First-principles data

At the N12-SX level, the (110) surface of SnGe2Se2Te [Cmc21] (11.4 Å film) shows a calculated Eg (direct) of 1.618 eV.
At the DFT (r2SCAN) level, Hg at the In position in InAg2MgF7 [Imma] (sublattice concentration 1/4) shows a unit-cell parameter a of 7.476 Å, a b-axis length of 10.62 Å, a lattice constant c of 7.745 Å, a doped-site bond distance d_avg, averaged over the 6 nearest neighbours of 2.321 Å and a change in cell volume per atom of -0.242 %.
According to DFT (r2SCAN), W at the Ta position (site 4 of 5) in NbTa5C3 [P3m1] (sublattice concentration 1/20) has a unit-cell parameter a of 3.110 Å, a lattice constant c of 14.82 Å, a doped-site bond distance d_avg, averaged over the 3 nearest neighbours of 2.147 Å and a change in cell volume per atom of -0.469 %.
At the DFT (LDA) level, the (100) surface of LaSnSe [P4/nmm] (16.7 Å film) shows a work function of 3.94 eV.
At the DFT (PBEsol) level, DyRbO2 [R-3m] shows a unit-cell parameter a of 3.461 Å, a lattice constant c of 19.32 Å, a crystal density of 6.956 g/cm³, a mean nearest-neighbor separation of 2.447 Å and a shortest nearest-neighbor distance of 2.301 Å. When DyRbO2 (R-3m) is measured, a = 3.48, c = 19.4 Å (diffraction).
According to DFT (PBEsol), a neutral missing Pt atom in Pt2Co5Rh [I4/mmm] (32-atom supercell) has an average outward relaxation of the first-neighbor shell around the defect of -0.069 Å and a maximum atomic displacement in the host lattice of 0.080 Å.
At the SevenNet-l3i5+D3(BJ) (machine-learned potential) level, Zr2N2O [I4/mmm] shows an elastic constant C44 of 13.47 GPa, a νH of 0.406, an aggregate compressional wave velocity VP of 6.663 km s⁻¹, an aggregate shear-wave velocity VS of 2.655 km s⁻¹ and a θD from elastic constants of 341.4 K.
According to r2SCAN+rVV10, W3SeS [Cmcm] has a calculated E_gap of 0.00 eV.
At the PBEsol+D3(BJ) level, the CdTlRbSe2 (010) surface [C2/m] (6.6 Å thick layer) (remark: doubtful: it includes the strain energy of another functional's geometry) shows a specific surface energy of 0.53 J m⁻².
According to DFT (r2SCAN), a neutral Sn-on-Pd antisite defect (site 1 of 3) in SnPd5 [Cmmm] (36-atom supercell) has a DOS near EF (about ±0.4 eV) of 0.557 states/eV per atom.
At the MS-PBEl level, Hg substituting for Zn in Cd3ZnSe3Te [Pm] (1 in 4) (remark: doubtful: it includes the strain energy of another functional's geometry) shows an energy of substitution of 0.73 eV.
According to hybrid DFT (HSE06), the ScRbGeBr6 (11-20) surface [P312] (10.5 Å thick layer) has an electron affinity χ of 3.02 eV.